{"formula": "Ta6W5Mo", "sg": "Immm, orthorhombic", "xc": "EAM (force field)", "frequency of the lowest Γ-point optical mode (negative values denote imaginary frequencies) [cm-1]": 82.09}
{"formula": "Ti2Fe2RhCuAl2", "sg": "P-4m2, tetragonal", "xc": "GGA-PBEsol", "remark": "doubtful", "density of states N(E) averaged over approximately EF ± 0.2 eV [states/eV per atom]": 0.409}
{"formula": "nevskite (bismuth monoselenide)", "xc": "r²SCAN", "remark": "doubtful: it includes the strain energy of another functional's geometry", "ΔHf [eV atom⁻¹]": -0.35, "experiment": "formation enthalpy -46.1 kJ/mol (298.15 K)"}
{"formula": "Ba2GaO3Br", "sg": "P4/nmm, tetragonal", "xc": "GGA-PBEsol", "remark": "doubtful: the cell is unstable against strain in DFT", "single-crystal elastic constant C44 [GPa]": 27.50, "isotropic Poisson ratio (VRH)": 0.223, "longitudinal sound speed in the polycrystalline material [km s⁻¹]": 3.700, "transverse wave speed cT in a polycrystalline solid [km s⁻¹]": 2.210, "elastic-constant Debye temperature TD [K]": 276.2}
{"formula": "HfZrZn12In2", "sg": "I4/mmm, tetragonal", "case": "same cell size and shape as HfZrPd12In2", "xc": "r²SCAN", "incompressibility [GPa]": 105}
{"formula": "Ta4V3", "sg": "P6/mmm, hexagonal", "xc": "PET-MAD-S 1.6 (machine-learned potential)", "frequency of the lowest Γ-point optical mode (negative values denote imaginary frequencies) [cm-1]": 106.6}
{"formula": "LaYMn2CSi2", "sg": "Cm", "xc": "PET-OMat-S (machine-learned potential)", "G_VRH [GPa]": 59.13, "Young's modulus (Voigt–Reuss–Hill average) [GPa]": 147.7, "isotropic Poisson ratio (VRH)": 0.249, "longitudinal sound speed in the polycrystalline material [km s⁻¹]": 5.582, "transverse wave speed cT in a polycrystalline solid [km s⁻¹]": 3.228, "elastic-constant Debye temperature TD [K]": 415.2}
{"formula": "C22H12S4", "sg": "P-1", "case": "at 1 GPa", "xc": "DFT-LDA", "directional harmonic mean hole mass ⟨1/mh*⟩⁻¹ [m0]": 4.174}
{"formula": "chromium mononitride", "sg": "I4/mmm, tetragonal", "case": "+1% equibiaxial strain in (110)", "xc": "PET-OMat-S (machine-learned potential)", "cell volume per atom [Å3/atom]": 9.0, "experiment": "unstrained CrN (Fm-3m): volume 8.92 Å³/atom (diffraction)"}
{"formula": "CaCrH6", "sg": "R-3, rhombohedral", "xc": "r2SCAN+SOC", "density of states N(E) averaged over approximately EF ± 0.2 eV [states/eV per atom]": 0.128, "largest local magnetic moment (spin contribution) [μB]": 2.932, "maximum absolute site-resolved orbital moment m_orb [μB]": 0.010}
{"formula": "CoAg6Al", "sg": "P4/mmm, tetragonal", "case": "+0.75% equibiaxial strain in (001)", "xc": "GGA-PBEsol", "cell volume per atom [Å3/atom]": 15.7}
{"formula": "Mo8Cr", "sg": "I4/mmm, tetragonal", "case": "+2% equibiaxial strain in (001)", "xc": "DFT-LDA", "density of states N(E) averaged over approximately EF ± 0.2 eV [states/eV per atom]": 0.689}
{"formula": "orpiment (As2S3)", "sg": "P21/c", "xc": "PET-OMat-S+D3(BJ) (machine-learned potential)", "cell volume per atom [Å3/atom]": 22.2, "experiment": "volume 23.14 Å³/atom (diffraction)"}
{"formula": "TiPt2CoGe2", "sg": "P-6m2, hexagonal", "case": "at p = 9 GPa", "xc": "GGA-PBEsol", "unit-cell parameter a [angstrom]": 4.245, "c [angstrom]": 5.231, "crystallographic density Dx [g/cc]": 13.06, "nearest-neighbor distance averaged over all atoms [angstrom]": 2.503, "shortest Co–neighbor distance in the first coordination shell [angstrom]": 2.451, "longest Co bond length in the first coordination shell [angstrom]": 2.776}
{"formula": "Cd3Hg2Zn3S8", "sg": "P3m1", "case": "-1.5% uniaxial strain along [0001], other dimensions held", "xc": "r²SCAN", "electron effective mass m* [m0]": 0.14}
{"formula": "In5GaAlN7", "sg": "R3m", "case": "-1.5% uniaxial strain along [0001]", "xc": "HSE03", "calculated E_gap [eV]": 1.52}
{"formula": "HfVNi4Si4", "sg": "Cmmm, orthorhombic", "xc": "DFT-LDA", "density of states N(E) averaged over approximately EF ± 0.2 eV [states/eV per atom]": 0.684}
{"formula": "CaCuO2", "sg": "P4/mmm, tetragonal", "case": "shear strain of +3.6% between the [001] and [100] directions", "xc": "r²SCAN", "density of states N(E) averaged over approximately EF ± 0.2 eV [states/eV per atom]": 0.173, "mean Fermi speed [10⁵ m/s]": 6.796, "strain energy Es [meV per atom]": 1.926, "τ [GPa]": 1.478}
{"formula": "Sr2Ca2Sb2S", "sg": "I4/mmm, tetragonal", "case": "shear strain of +6.75% between the [001] and [110] directions", "xc": "HSE", "calculated smallest direct gap [eV]": 1.701, "directional harmonic mean hole mass ⟨1/mh*⟩⁻¹ [m0]": 0.335, "strain energy Es [meV per atom]": 9.229, "τ [GPa]": 1.326}
{"formula": "SrCaIrRh3", "sg": "R3m, rhombohedral", "xc": "PBEsol+DMFT", "maximum long-time d-shell magnetic moment in the paramagnetic phase [μB]": 0.121, "largest instantaneous d-shell magnetic moment [μB]": 1.171, "ratio of the quasiparticle effective mass to the band mass": 1.161}
{"formula": "C6Al2Cl10N2S4", "sg": "P-1, triclinic", "case": "at p = 1 GPa", "xc": "r2SCAN+D3(BJ)", "cell volume per atom [Å3/atom]": 20.5, "experiment": "C6Al2Cl10N2S4 (P-1) at ambient pressure: volume 22.63 Å³/atom (293 K, diffraction)"}
{"formula": "W2Co3Ni3", "sg": "R32, rhombohedral", "case": "+2.25% equibiaxial strain in (0001)", "xc": "GGA-PBEsol", "cell volume per atom [Å3/atom]": 11.8}
{"formula": "monoclinic aluminium niobate", "sg": "C2/m, monoclinic", "case": "shear strain of +3% between the [100] and [010] directions", "xc": "r²SCAN", "remark": "doubtful", "directional harmonic mean hole mass ⟨1/mh*⟩⁻¹ [m0]": 2.947}
{"formula": "Mg3RuAu2", "sg": "P4/mmm, tetragonal", "xc": "PET-OMat-S (machine-learned potential)", "ΔHf [eV atom⁻¹]": -0.34}
{"formula": "Li4Sr4As3P", "sg": "Pm, monoclinic", "case": "at p = 1 GPa", "xc": "r²SCAN", "remark": "doubtful: the cell isn't fully relaxed", "calculated E_gap [eV]": 1.47}
{"formula": "NiPd3Au2Sn8", "sg": "Pm, monoclinic", "xc": "AM05", "density of states N(E) averaged over approximately EF ± 0.4 eV [states/eV per atom]": 0.370}
{"formula": "Au2HgSiS3Se", "sg": "Cm, monoclinic", "xc": "WC", "directional harmonic mean hole mass ⟨1/mh*⟩⁻¹ [m0]": 0.433}
{"formula": "LiCa2AgCl6", "sg": "R3, rhombohedral", "xc": "LDA (VWN)", "calculated smallest direct gap [eV]": 3.417}
{"formula": "thortveitite-type scandium pyrogermanate", "case": "at p = 9 GPa", "xc": "HSE", "longest Sc bond length in the first coordination shell [angstrom]": 2.142, "dilatation ΔV/V [%]": -5.312}
{"formula": "PbGe8C", "sg": "R3m, rhombohedral", "xc": "MACE-MPA-0 (machine-learned potential)", "single-crystal elastic constant C44 [GPa]": 16.71, "isotropic Poisson ratio (VRH)": 0.334, "longitudinal sound speed in the polycrystalline material [km s⁻¹]": 3.823, "transverse wave speed cT in a polycrystalline solid [km s⁻¹]": 1.909, "elastic-constant Debye temperature TD [K]": 225.0}
{"formula": "Co4Ru5", "sg": "I4/mmm, tetragonal", "xc": "PBEsol+DMFT", "maximum long-time d-shell magnetic moment in the paramagnetic phase [μB]": 0.333, "largest instantaneous d-shell magnetic moment [μB]": 1.570, "ratio of the quasiparticle effective mass to the band mass": 1.479}
{"formula": "Pb5MgSe3S3", "sg": "P4/mmm, tetragonal", "xc": "r²SCAN", "ΔHf [eV atom⁻¹]": -0.78}